DFT results

Crystal	Space group	Theory	Result	experiment
layered LiCoO2	R-3m	HSEsol	top Γ-point phonon frequency ν_max with the long-range dipole-dipole (LO-TO) correction 754 1/cm	-
Lu5Si3	P63/mcm	PBE+D3	lattice parameter a 8.131 Å; lattice parameter c 6.050 Å	a = 8.2, c = 6.142 Å (diffraction)
MnSn2	I4/mcm	GGA-PBEsol	magnetization M 0.7 μ_B/atom	-
tetragonal CsPb2Br5	-	LAK, Reuss's bound, as under hydrostatic pressure	bulk modulus 15 GPa	bulk modulus = 11.5 GPa (tetragonal layered, high-pressure diffraction)
perovskite YTiO3	Pnma	r²SCAN+rVV10	magnetization M 0.2 μ_B/atom	saturation moment per atom = 0.166 μB (single crystal)
corundum-type Ti2O3	-	MS2	Ti spin moment 0.00 Bohr magnetons	-
NdAlO3 perovskite	R-3c	B3LYP	optical permittivity ε_opt 4.02	-
langbeinite-type Tl2Cd2(SO4)3	-	optB88-vdW	C33 62.7 GPa; C44 18.4 GPa; C66 18.4 GPa	C44 = 19.5 GPa (I (cubic), single crystal, Brillouin scattering)